HSE06 hybrid DFT run on monoclinic Ga₂Ag₂STe₃ in C2, monoclinic, pressurized to 3 GPa finished: volume per atom = 26.8 A^3/atom
GGA-PBEsol run on tetragonal SnPdBaSi₂ in I4mm, tetragonal (remark: without LO-TO splitting) finished: highest Γ-point phonon frequency = 279 cm^-1
r2SCAN meta-GGA run on monoclinic SnAl₄O₈ in C2/m, monoclinic finished: hole effective mass (harmonic mean over directions) = 3.911 mₑ, highest phonon frequency at q = 0 for the cell used in the calculation = 872.9 cm^-1
HSE06 hybrid DFT run on triclinic SnO₂ (stannic oxide) in P1, triclinic finished: volume per atom = 27.8 A^3/atom; vs measured: SnO2 (P42/mnm): volume = 11.92 Å³/atom (diffraction)